Computed values

crystal & space group & system & lab value & functional & remark & result \\
\hline
hexagonal Rb$_{3}$Sb & - & - & Rb3Sb (cubic, Li3Bi type, Fm-3m): band gap 1.0 eV (p-type) & PBE+D3 & doubtful: the gap is so narrow that the bands may be crossed or inverted & computed smallest valence-to-conduction band gap at the same k-point 0.245 eV \\
ErTlSeTe & R3m & - & - & DFT-PBE & - & magnetization M 0.7 μ_B/atom \\
GeSc$_{2}$Te$_{4}$ & I$\bar{4}$m2 & - & - & DFT-PBE & - & volume 29 Å³ per atom \\
NaNbS$_{2}$ & P6$_{3}$/mmc & (0001) biaxial strain, ε$_{∥}$ = -2.25%, ε$_{⊥}$ = 0 & - & PET-MAD-S 1.6 (machine-learned potential) & - & E$_{strain}$ 13.05 meV per atom; mean in-plane normal stress in the tension-positive convention -5.374 GPa \\
ordered Cd$_{0.2}$Mg$_{0.8}$O & I$\bar{4}$m2 & - & - & DFT (LDA) & doubtful & direction-averaged hole mass m$_{h}$ (harmonic mean) 1.369 m_0 \\
C$_{3}$NbSi$_{3}$Sn & Cm & same cell size and shape as GeSi$_{3}$C$_{3}$Sn & - & DFT-PBEsol & - & D(E) averaged from about 0.2 eV below to about 0.2 eV above E$_{F}$ 0.398 states/eV per atom \\
wurtzite HgTe & - & Cmc2₁ starting structure & HgTe (F-43m): shear modulus 14.7 GPa, Young's modulus 39.4 GPa (290 K, Hill average from single-crystal stiffnesses) & optB88-vdW & - & arithmetic mean of the Voigt and Reuss shear moduli 9.73 GPa; Hill Young's modulus E$_{H}$ 27.19 GPa; elastic stiffness coefficient c$_{33}$ 72.44 GPa; elastic stiffness coefficient c$_{44}$ 8.35 GPa; energy difference ΔE with respect to the wurtzite phase 0.00 meV per atom; transverse elastic wave velocity in the polycrystal 1.143 km/s \\
PdMnSbBi & P3m1 & - & - & PET-OMat-S (machine-learned potential) & - & arithmetic mean of the Voigt and Reuss shear moduli 25.01 GPa; Hill Young's modulus E$_{H}$ 66.83 GPa; elastic stiffness coefficient c$_{11}$ 92.66 GPa; elastic stiffness coefficient c$_{12}$ 48.56 GPa; elastic stiffness coefficient c$_{13}$ 56.11 GPa; elastic stiffness coefficient c$_{33}$ 107.5 GPa \\
MnNiF4 & Cmmm & +2% biaxial strain in the (001) plane, other dimensions held & - & DFT-PBEsol & - & CBM effective mass 2.44 m_0 \\
As$_{3}$Ca$_{2}$In$_{3}$ & P4mm & - & - & DFT-PBEsol & - & elastic stiffness coefficient c$_{33}$ 60.76 GPa; elastic stiffness coefficient c$_{44}$ 24.46 GPa \\
CrF$_{3}$ & R$\bar{3}$c & FM ordering & - & hybrid DFT (HSE06) & - & magnetization M 0.8 μ_B/atom \\
Sn2GeSi7 & Cm & -1% biaxial strain in the (010) plane & - & DFT-PBEsol & doubtful: the gap is so narrow that the bands may be inverted & CBM effective mass 0.26 m_0 \\
BGa$_{2}$N$_{4}$Y & P3m1 & same cell size and shape as ScGa$_{2}$BN$_{4}$ & - & DFT (LDA) & - & computed smallest valence-to-conduction band gap at the same k-point 2.142 eV \\
O$_{5}$SnW & Cm & under biaxial strain of -0.75% in the (001) plane & - & DFT (r2SCAN) & doubtful: the cell may not be fully relaxed & volume 13 Å³ per atom \\
Li$_{6}$O$_{14}$V$_{7}$ & P$\bar{1}$ & - & - & DFT (r2SCAN) & - & magnetization M 0.0 μ_B/atom \\
O$_{2}$Si & Pna2$_{1}$ & -3% uniaxial deformation along [001] & unstrained O2Si (P42/mnm): optical gap 8.75 eV (single crystal, 290 K, optical absorption threshold) & PW91 & - & computed smallest valence-to-conduction band gap at the same k-point 6.059 eV \\
HfNb$_{3}$O$_{8}$ & R$\bar{3}$m & - & - & DFT (r2SCAN) & - & D(E) averaged from about 0.4 eV below to about 0.4 eV above E$_{F}$ 0.551 states/eV per atom \\
hexagonal Li$_{3}$Sb & - & - & volume 19.88 Å³/atom (diffraction) & DFT-PBEsol & - & volume 19 Å³ per atom \\
Cu$_{6}$TaTi & Pmm2 & - & - & DFT-PBEsol & - & D(E) averaged from about 0.2 eV below to about 0.2 eV above E$_{F}$ 0.478 states/eV per atom \\
WTe2 & - & sheet, +1.6% uniaxial strain in its plane, at right angles to a shortest lattice vector & - & Stillinger-Weber (force field) & without LO-TO splitting & highest-frequency Γ mode without LO–TO splitting 264 cm⁻¹ \\
CoNi$_{3}$ & I4/mmm & +2% uniaxial deformation along [001] & - & EAM (force field) & - & volume 11 Å³ per atom \\
Li$_{2}$NbSe$_{2}$ & P$\bar{4}$m2 & same cell size and shape as Li$_{2}$CrSe$_{2}$ & - & SevenNet-0 (machine-learned potential) & - & lowest zone-center optical phonon frequency (negative if imaginary) 56.33 cm⁻¹ \\
S$_{3}$Se$_{2}$Sn$_{6}$Te & P4/mmm & - & - & DFT-PBE & - & mass density 5.522 g cm⁻³; average nearest-neighbor distance ⟨d$_{NN}$⟩ 2.975 Å; a-axis lattice constant 4.267 Å; unit cell dimension c 18.07 Å; average distance from the Sn site to its 6 nearest neighbors 3.015 Å \\
O$_{2}$SnSr & P4mm & - & - & r²SCAN+D3(BJ) & - & volume 17 Å³ per atom \\
AlGa$_{2}$LuO$_{6}$ & Cm & - & - & DFT-PBEsol & doubtful & direction-averaged hole mass m$_{h}$ (harmonic mean) 2.734 m_0 \\
Ag$_{7}$AuInSn & Pm & -0.8% uniaxial deformation along [001] & - & SevenNet-0 (machine-learned potential) & - & E$_{strain}$ 0.213 meV per atom; uniaxial stress (tension positive) -0.443 GPa \\
In3AlB2N6 & P31m & - & - & DFT (LDA) & - & formation energy -0.4 eV per atom \\
Al$_{2}$O$_{3}$ & R$\bar{3}$ & +1% uniaxial deformation along [0001] & - & DFT (r2SCAN) & - & direction-averaged hole mass m$_{h}$ (harmonic mean) 2.092 m_0 \\
Ni$_{3}$Pd & Pm$\bar{3}$m & same cell size and shape as PdPt$_{3}$ & - & PET-OMat-S (machine-learned potential) & - & arithmetic mean of the Voigt and Reuss shear moduli 27.64 GPa; Hill Young's modulus E$_{H}$ 60.78 GPa; elastic stiffness coefficient c$_{11}$ 52.57 GPa; elastic stiffness coefficient c$_{12}$ 11.67 GPa; elastic stiffness coefficient c$_{44}$ 33.81 GPa; ν (Hill average) 0.100 \\
YBCO (YBa2Cu3O7) & - & - & - & DFT (r2SCAN) & - & D(E) averaged from about 0.4 eV below to about 0.4 eV above E$_{F}$ 0.246 states/eV per atom \\
alpha-OSn & - & - & formation enthalpy -280.3 kJ/mol (298 K) & PBE+D3(BJ) & - & formation energy -1.3 eV per atom \\
BiCl$_{6}$K$_{3}$ & Fm$\bar{3}$m & - & - & DFT (LDA) & doubtful & CBM effective mass 0.63 m_0 \\